Calculated properties

| formula | space group | theory | result | experiment |
|---|---|---|---|---|
| tetragonal ordered SrTi0.5Zr0.5O3 | P4/mmm | DFT-PBEsol | crystallographic density D_x 5.255 g/cm3; mean nearest-neighbour distance 2.142 Å; lattice parameter a 5.664 Å; c lattice constant 4.041 Å; average distance between Sr and its 12 nearest neighbours 2.841 Å | - |
| Al5In3Ga4As12 | P1 | DFT-PBE | crystallographic density D_x 4.599 g/cm3; mean nearest-neighbour distance 2.499 Å; lattice parameter a 7.937 Å; length of lattice vector b 8.247 Å; c lattice constant 10.67 Å; average distance between In and its 4 nearest neighbours 2.642 Å | - |
| orthorhombic Zr3WCo2Si3 | Amm2 | DFT-PBE | crystallographic density D_x 7.827 g/cm3; mean nearest-neighbour distance 2.524 Å; lattice parameter a 3.659 Å; length of lattice vector b 11.26 Å; c lattice constant 6.795 Å; average distance between Co and its 12 nearest neighbours 2.779 Å | - |
| Sn8Ge4Pb3Si | P3m1 | DFT-r2SCAN | crystallographic density D_x 6.117 g/cm3; mean nearest-neighbour distance 2.656 Å; lattice parameter a 8.950 Å; c lattice constant 7.395 Å; average distance between Si and its 4 nearest neighbours 2.533 Å; average distance between Pb and its 4 nearest neighbours 2.823 Å | - |
| Zn4Te3Se | P-43m | DFT-PBEsol | crystallographic density D_x 5.672 g/cm3; mean nearest-neighbour distance 2.534 Å; lattice parameter a 5.961 Å; average distance between Te and its 4 nearest neighbours 2.615 Å; average distance between Se and its 4 nearest neighbours 2.485 Å | - |
| orthorhombic CsRb3K2Br6 | Cmmm | DFT-PBE | crystallographic density D_x 3.568 g/cm3; mean nearest-neighbour distance 3.552 Å; lattice parameter a 5.919 Å; length of lattice vector b 17.78 Å; c lattice constant 8.375 Å; average distance between Cs and its 8 nearest neighbours 3.660 Å | - |
| monoclinic YSc2AlN4 | P2/m | DFT-PBEsol | crystallographic density D_x 4.773 g/cm3; mean nearest-neighbour distance 2.210 Å; lattice parameter a 5.502 Å; length of lattice vector b 3.179 Å; c lattice constant 5.540 Å; angle between the a and c axes of the conventional cell 109.9 ° | - |
| monoclinic ZrSiN2O | Cc | DFT-PBE | crystallographic density D_x 3.466 g/cm3; mean nearest-neighbour distance 1.740 Å; lattice parameter a 10.16 Å; length of lattice vector b 5.723 Å; c lattice constant 5.382 Å; angle between the a and c axes of the conventional cell 91.37 ° | - |
| monoclinic SeS2 | C2 | PBE+D3(BJ) | crystallographic density D_x 3.349 g/cm3; mean nearest-neighbour distance 2.140 Å; lattice parameter a 7.588 Å; length of lattice vector b 4.005 Å; c lattice constant 4.670 Å; angle between the a and c axes of the conventional cell 90.79 ° | - |
| rhombohedral CaSnO3 | R-3 | DFT-r2SCAN | crystallographic density D_x 5.098 g/cm3; mean nearest-neighbour distance 2.107 Å; lattice parameter a 5.516 Å; c lattice constant 15.34 Å; average distance between Sn and its 6 nearest neighbours 2.093 Å | a = 5.487, c = 15.287 Å (diffraction); CaSnO3 (perovskite type, Pnma): density 5.572 g/cm³ (X-ray cell volume) |
| tetragonal SrHfBi4Sb2 | P-4m2 | DFT-PBEsol | crystallographic density D_x 9.893 g/cm3; mean nearest-neighbour distance 3.246 Å; lattice parameter a 5.210 Å; c lattice constant 8.321 Å; average distance between Bi and its 8 nearest neighbours 3.337 Å; average distance between Sb and its 8 nearest neighbours 3.342 Å | - |
| MgInPO5 | P21/c | DFT-PBEsol | crystallographic density D_x 4.040 g/cm3; mean nearest-neighbour distance 1.705 Å; lattice parameter a 7.110 Å; length of lattice vector b 10.47 Å; c lattice constant 5.526 Å; angle between the a and c axes of the conventional cell 92.53 ° | - |
| Al2InGa5As8 | Cm | DFT-r2SCAN | crystallographic density D_x 4.944 g/cm3; mean nearest-neighbour distance 2.461 Å; lattice parameter a 13.42 Å; length of lattice vector b 4.048 Å; c lattice constant 14.03 Å; angle between the a and c axes of the conventional cell 100.0 ° | - |
| orthorhombic WMoS3O | Amm2 | DFT-r2SCAN | crystallographic density D_x 6.648 g/cm3; mean nearest-neighbour distance 2.205 Å; lattice parameter a 3.143 Å; length of lattice vector b 8.311 Å; c lattice constant 7.497 Å; average distance between O and its 3 nearest neighbours 2.078 Å | - |
| triclinic Ca8P2SbAsI4 | P-1 | DFT-PBE | crystallographic density D_x 3.550 g/cm3; mean nearest-neighbour distance 3.011 Å; lattice parameter a 7.936 Å; length of lattice vector b 8.824 Å; c lattice constant 8.843 Å; average distance between As and its 6 nearest neighbours 2.941 Å | - |
| tetragonal LiAlTe2 | I-42d | DFT-PBEsol | crystallographic density D_x 4.050 g/cm3; mean nearest-neighbour distance 2.654 Å; lattice parameter a 6.356 Å; c lattice constant 11.74 Å; average distance between Al and its 4 nearest neighbours 2.623 Å | a = 6.351, c = 11.691 Å |